w-InN, -1.5% [0001] uniaxial strain, lateral dimensions fixed
functional: PBEsol
remark: without LO-TO splitting
highest-frequency Γ mode without LO–TO splitting: 575 cm^-1
expt.: InN (F-43m): highest zone-centre phonon = 457 cm⁻¹ (film, Raman scattering)

ordered AlP₀.₅Sb₀.₅ [R3m]
functional: GW (G₀W₀@PBE)
computed Eg: 1.1 eV

Pb₂ScBiO₆ [P4/mmm], under an applied pressure of 3 GPa
functional: PBE
change in cell volume: -2.364 %

ScInO₃ [R3c], under an applied pressure of 9 GPa
functional: PBEsol
computed direct gap Eg,dir: 3.076 eV

LaYO₃ [P3̄m1], under biaxial strain of +1% in the (101̄0) plane, other dimensions fixed
functional: PBEsol
remark: without LO-TO splitting
highest-frequency Γ mode without LO–TO splitting: 535 cm^-1

IrPt₃Si₄ [Pm], -3% [001] uniaxial strain, lateral dimensions fixed
functional: PBE
DOS near EF (about ±0.2 eV): 0.225 states/eV per atom
strain energy: 13.91 meV atom⁻¹
uniaxial tensile stress (negative in compression): -10.12 GPa

Ag3Ga3Se2STe3, sheet
functional: PBEsol
average nearest-neighbor distance: 2.501 Å
thickness excluding van der Waals radii: 5.982 Å
cell parameter a: 6.475 Å
average distance from the Ag site to its 4 nearest neighbors: 2.654 Å

cubic CsPbCl₃
functional: optB88-vdW
mean atomic volume: 37 A^3/atom
expt.: volume = 35.22 Å³/atom (diffraction)

hcp Li
functional: BLYP
mean atomic volume: 20 A^3/atom
expt.: volume = 21.34 Å³/atom (78 K, diffraction)

ordered Mg₀.₂₅Zn₀.₇₅O [P4̄m2], +4.5% uniaxial strain parallel to [110]
functional: MACE-MPA-0 (machine-learned potential)
mean atomic volume: 12 A^3/atom

Ba₂ZrTe₄ [I4/mmm], (001) plane strained biaxially by -0.8%
functional: PET-OMat-S (machine-learned potential)
mean atomic volume: 39 A^3/atom

ordered AlIn₀.₅Ga₀.₅O₃ [R3]
functional: GW (G₀W₀@PBE)
computed Eg: 5.1 eV